Q: What does TASK give for CdCl2-type NiCl2 ((0001)-plane biaxial strain: +1%)?
A: The magnetization M is 0.67 Bohr magnetons per atom.

Q: What does DFT-PBEsol give for L12 PtFe3 [Pm-3m]?
A: The magnetization M is 2.12 Bohr magnetons per atom.
When it is measured, the saturation moment per atom is 2.15 μB.

Task: estimate the DFT-PBEsol result for FeNi7 [Cmmm] (uniaxial strain ε = +1.2% along [001]).
Answer: magnetization M 0.86 Bohr magnetons per atom

Q: What does DFT-PBE give for Fe5Co4Ni [Cmmm]?
A: The magnetization M is 2.12 Bohr magnetons per atom.
In the lab, Fe5Co4Ni (alloy, Im-3m) shows a saturation moment per atom of 2.126 μB (300 K, VSM saturation at room temperature).

Q: What does DFT (r2SCAN) give for LiCoGe2O6 [C2/c]?
A: The magnetization M is 0.00 Bohr magnetons per atom.

Q: What does LDA (VWN) give for a two-dimensional structure of FeBr2 (+3% equibiaxial in-plane strain)?
A: The magnetization M is 1.33 Bohr magnetons per atom.

Task: estimate the DFT-PBEsol result for SnMnO3 [R-3] (lattice parameters set to CoMnO3 values).
Answer: magnetization M 0.40 Bohr magnetons per atom

Task: estimate the SCAN result for FeCo2Te4 [C2/m].
Answer: magnetization M 0.37 Bohr magnetons per atom

Q: What does DFT-PBEsol give for FeCr2O4 [Fd-3m] (-1% biaxial strain in the (001) plane)?
A: The magnetization M is 0.28 Bohr magnetons per atom.
In experiments on unstrained FeCr2O4 (spinel, Fd-3m), the saturation moment per atom is 0.11 μB.

Q: What does DFT-PBEsol give for MnFe4 [I4/mmm] (remark: doubtful)?
A: The magnetization M is 1.38 Bohr magnetons per atom.

Task: estimate the DFT (LDA) result for Cu2SnO4 [Fd-3m].
Answer: magnetization M 0.00 Bohr magnetons per atom

Task: estimate the DFT-PBEsol result for NaLiMn2O4 [P2] (uniaxial ε_[001] = -3%, ε⊥ = 0).
Answer: magnetization M 0.00 Bohr magnetons per atom